Crystal	Space group	System	Functional	Remark	Result	experiment
BaSrZnSeO6	F-43m	-	PBEsol+D3(BJ)	doubtful: the cell and its end members may not have kept one structure	formation energy referenced to the Fm-3m phases of Ba₂ZnSeO₆ and Sr₂ZnSeO₆ 10.51 meV/atom	-
CaLi intermetallic	Pm-3m, #221	-	MS2	-	N(E) within ~0.2 eV of EF 0.900 states/eV per atom; mean Fermi velocity ⟨vF⟩ 5.607 10⁵ m/s	-
SnAgBaNaS₄	I-4, #82	at 1 GPa	DFT (r2SCAN)	-	ε(0) 10.8	-
LuGa2N3	Imm2	-	hybrid DFT (HSE06)	-	volume 13.0 Å^3/atom	-
CoPtSi4	P4/mmm	at 6 GPa	DFT (LDA)	-	N(E) within ~0.2 eV of EF 0.201 states/eV per atom	-
calcium zinc silicide (CaZnSi)	P4/nmm, #129	-	hybrid DFT (HSE06)	-	N(E) within ~0.2 eV of EF 0.178 states/eV per atom	-
Cd4HgZnS6	P3m1	-	hybrid DFT (HSE06)	-	softest optical mode frequency at q = 0 (negative if unstable) 24.13 cm⁻¹	-
ScZrZn intermetallic	P4/nmm, #129	-	DFT (PBEsol)	-	electron-phonon resistivity at 300 K 53.5 μΩ cm	-
Mg₄Sr₂Ba₂Si₃Ge	I4mm, #107	-	DFT (PBEsol)	-	volume 26.4 Å^3/atom	-
manganese zinc carbide (Mn₃ZnC)	Pm-3m, #221	-2.4% biaxial strain in the (110) plane	BLYP	-	N(E) within ~0.2 eV of EF 0.619 states/eV per atom; electron spin polarization in an energy window around EF -49.14 %; largest local spin magnetic moment μ_spin 2.470 μB	unstrained Mn3ZnC (Pm-3m): ordered moment = 1.3 μB (powder, for Mn, 295 K, neutron diffraction)
lithium indium niobium oxide (LiIn₂NbO₆)	R3, #146	-	r2SCAN+D3(BJ)-ATM	doubtful: it includes the strain energy of another functional's geometry	enthalpy of formation -2.26 eV per atom	-
SrAl2O4	Pnma	at 2.5 GPa	rigid-ion Morse (force field)	-	volume 10.1 Å^3/atom	SrAl2O4 (P21) at ambient pressure: volume = 13.71 Å³/atom (diffraction)
scandium monosulphide	P-6m2, #187	-	DFT (r2SCAN)	doubtful	electron-phonon resistivity at 300 K 83.0 μΩ cm	ScS (Fm-3m): resistivity = 20 μΩ cm (300 K)
CdHgZn3Se5	R3m	-	DFT (PBEsol)	doubtful: the k-mesh, or the interpolation on it, may be too coarse	lattice thermal conductivity κL along c at 300 K 0.949 W m-1 K-1	-
InAl2BN4	P-42m	+3% biaxial strain in the (001) plane	PBEsol+D3(BJ)	-	volume 10.4 Å^3/atom	-
Ge2N2O	Cmc21	-2% uniaxial strain along [010]	DFT (r2SCAN)	-	a-axis length 9.371 Å; lattice parameter b 5.659 Å; c 5.126 Å; calculated density 4.625 g/cm³; mean nearest-neighbour (NN) spacing 1.784 Å; shortest N–neighbor distance in the first coordination shell 1.822 Å	Ge2N2O (Cmc21): a = 9.312, b = 5.755, c = 5.105 Å (diffraction, on the paper's own axes)
blue gold (In₂Au)	-	-	r2SCAN-L	-	N(E) within ~0.2 eV of EF 0.354 states/eV per atom; mean Fermi velocity ⟨vF⟩ 11.61 10⁵ m/s	-
Zr₃SSeTe₄	P3m1, #156	-	rVV10	-	N(E) within ~0.2 eV of EF 0.243 states/eV per atom; Hill-averaged shear modulus GH 18.81 GPa; Hill-averaged Young's modulus 46.93 GPa; C11 79.58 GPa; C12 19.25 GPa; C13 13.57 GPa	-
sodium gold oxide (Na₃AuO)	Pm-3m, #221	-	DFT (LDA)	-	isotropic Poisson ratio (VRH) 0.252; polycrystalline longitudinal sound velocity 3.734 km s⁻¹; speed of sound (shear waves, polycrystal) 2.149 km s⁻¹; Debye temperature derived from elastic moduli 273.1 K	-
Ca₂AuMg intermetallic	P4/mmm, #123	-	hybrid DFT (HSE06)	-	Debye temperature derived from elastic moduli 210.1 K	-
lead strontium sulfide (Pb₂SrS₃)	P-3m1, #164	-	DFT (PBEsol)	-	C13 44.70 GPa; C33 86.63 GPa; C44 47.51 GPa; isotropic Poisson ratio (VRH) 0.266; polycrystalline longitudinal sound velocity 3.990 km s⁻¹; speed of sound (shear waves, polycrystal) 2.252 km s⁻¹	-
Ta7Mo	Cmmm	-1.6% biaxial strain in the (010) plane	EAM (force field)	without LO-TO splitting	highest phonon wavenumber at q = 0 (without LO–TO splitting) 192 cm⁻¹	-
chromium tin oxide (CrSnO₂)	P6₃/mmc, #194	+1.5% biaxial strain in the (11-20) plane, other dimensions held	DFT (LDA)	doubtful: the average over energy may be far from the value at the Fermi level itself, and can even change the other way	N(E) within ~0.2 eV of EF 0.171 states/eV per atom; electron spin polarization in an energy window around EF 41.76 %	-
CaGeTe₂	P4/mmm, #123	-	DFT (LDA)	-	volume 28.0 Å^3/atom	-